## FeNbO4 (Cmcm)
MACE-MPA-0 (machine-learned potential) results
lowest optical phonon at the zone centre (negative if imaginary): 122.1 cm⁻¹

## MgCdZn₂O₄ (P3m1, #156), +1.5% isotropic strain within the (112̄0) plane
PBE results
volume: 13.6 Å³/atom

## GeSc₂SeTe₃ (Imm2, #44), -0.75% strain applied along the [001] axis
TPSS results
calculated band gap: 0.15 eV

## RuCo (Pm, #6), +1.5% isotropic strain within the (001) plane
AM05 results
magnetic moment: 0.45 μB/atom

## Ga₆PAs₅ (P3m1, #156)
PBEsol results
remark: doubtful
static dielectric constant: 17.5

## FeSbS₄ (P6̄m2, #187)
r2SCAN results
density of states within about 0.2 eV of the Fermi level: 0.400 states/eV per atom
spin polarisation near the Fermi level: -10.17 %
largest spin moment on one atom: 2.584 μB

## Pt₂AgIn (P4/mmm, #123)
PBEsol results
resistivity times mean free path, ρλ (mean over directions): 18.97 10⁻¹⁶ Ω m²
resistivity times mean free path, ρλ (in the basal plane): 22.25 10⁻¹⁶ Ω m²
resistivity times mean free path, ρλ (along c): 14.64 10⁻¹⁶ Ω m²
Poisson's ratio (Hill average): 0.346
longitudinal speed of sound in a polycrystal: 4.170 km/s
transverse speed of sound in a polycrystal: 2.023 km/s

## Ru2PtNiGe4 (Pm)
PBEsol results
density of states within about 0.4 eV of the Fermi level: 0.432 states/eV per atom

## MnFeNi₆ (Fm3̄m, #225), -0.75% isotropic strain within the (001) plane
PBE results
density of states within about 0.2 eV of the Fermi level: 0.755 states/eV per atom
spin polarisation near the Fermi level: -32.03 %
largest spin moment on one atom: 3.086 μB

## Na2SnWO6 (R-3)
LAK results
volume: 11.8 Å³/atom

## epsilon-molybdic anhydride, -0.8% strain applied along the [010] axis
r2SCAN+rVV10 results
energy relative to the unstrained cell: 0.593 meV/atom
uniaxial stress, positive in tension: -1.896 GPa

## cubic tantalum(IV) carbide
PBEsol results
density of states within about 0.2 eV of the Fermi level: 0.314 states/eV per atom
mean Fermi velocity: 9.615 10⁵ m/s
Drude plasma energy (mean over directions): 8.279 eV
resistivity times mean free path, ρλ (mean over directions): 6.975 10⁻¹⁶ Ω m²
lab value: plasma energy 7.9 eV (fit to optical phase data)

## ScInN₂ (P3m1, #156), -1% isotropic strain within the (0001) plane
HSEsol results
calculated band gap: 2.44 eV

## NbMoN2 (P3m1), +1.5% shear strain between [1-100] and [0001]
r2SCAN results
mean distance to the nearest neighbour: 2.170 Å
shortest distance from Nb to its first shell of neighbours: 2.183 Å
longest distance from Nb to its first shell of neighbours: 2.288 Å

## Al₂RuFeO₆ (R3, #146)
PET-OMat-S (machine-learned potential) results
shear modulus (Hill average): 89.32 GPa
Young's modulus (Hill average): 229.9 GPa
elastic constant C11: 327.7 GPa
elastic constant C12: 143.6 GPa
elastic constant C13: 106.6 GPa
elastic constant C33: 266.5 GPa

## MoSSe (P-3m1)
rev-vdW-DF2 results
lowest optical phonon at the zone centre (negative if imaginary): 26.22 cm⁻¹

## trigonal Te (P3221)
revPBE+D3(BJ) results
lowest optical phonon at the zone centre (negative if imaginary): 78.98 cm⁻¹

## SiGe (Cm), -3% uniaxial strain along [100]
Tersoff (force field) results
volume: 20.9 Å³/atom

## HfZn₂Al (P4/mmm, #123)
PET-OMat-S (machine-learned potential) results
elastic constant C44: 69.56 GPa
Poisson's ratio (Hill average): 0.259
longitudinal speed of sound in a polycrystal: 4.617 km/s
transverse speed of sound in a polycrystal: 2.631 km/s
elastic Debye temperature: 341.9 K

## MoNi₃Ge₂Si₂ (Pm, #6)
TPSS results
density of states within about 0.2 eV of the Fermi level: 0.515 states/eV per atom

## Li₂PTaO₆ (R3, #146)
PBEsol results
electron effective mass: 1.18 m_e

## CSi₇ (Pm, #6)
r2SCAN results
shortest distance from C to its first shell of neighbours: 1.944 Å
longest distance from C to its first shell of neighbours: 2.096 Å

## Ba₂ZrSnO₆ (P4/mmm, #123), uniaxially strained by +3% along [001], zero transverse strain
PBEsol results
energy relative to the unstrained cell: 10.64 meV/atom
uniaxial stress, positive in tension: 7.898 GPa

## Al₃As₂Sb (P3m1, #156), (112̄0) plane strained biaxially by -4.5%, remaining dimensions unchanged
PET-OMat-S+D3(BJ) (machine-learned potential) results
remark: without LO-TO splitting
highest zone-center phonon: 413 cm-1

## L21 Co₂FeGa
PBEsol results
magnetic moment: 1.25 μB/atom
lab value: saturation moment per atom 1.29 μB (at 4.2 or 5 K)

## A-lanthanum sesquioxide, (0001) plane strained biaxially by +3%, remaining dimensions unchanged
PET-OMAD-S (machine-learned potential) results
remark: doubtful: it relaxed to a cell whose proportions differ from the given one's by over 8%
energy relative to the unstrained cell: 28.80 meV/atom
mean in-plane stress, positive in tension: 7.802 GPa

## B3P2As (I-4m2), +1% uniaxial strain along [100], other dimensions held
PBEsol results
electron effective mass: 0.32 m_e

## Re₃Se₅S, isolated sheet
PBE results
density of states within about 0.2 eV of the Fermi level: 0.655 states/eV per atom
spin polarisation near the Fermi level: 57.50 %
largest spin moment on one atom: 0.374 μB

## InAl₂As₂Sb (Imm2, #44), -3% strain applied along the [001] axis
MACE-MPA-0 (machine-learned potential) results
energy relative to the unstrained cell: 3.294 meV/atom
uniaxial stress, positive in tension: -1.230 GPa

## 3C-carborundum, -3% strain applied along the [110] axis
r2SCAN results
energy relative to the unstrained cell: 15.44 meV/atom
uniaxial stress, positive in tension: -15.80 GPa

## B₆N₅P (Cm, #8)
PBEsol results
formation energy: -0.85 eV/atom

## MgHg3O4 (Pm)
PBEsol results
mean distance from the Hg site to its 4 nearest neighbours: 2.257 Å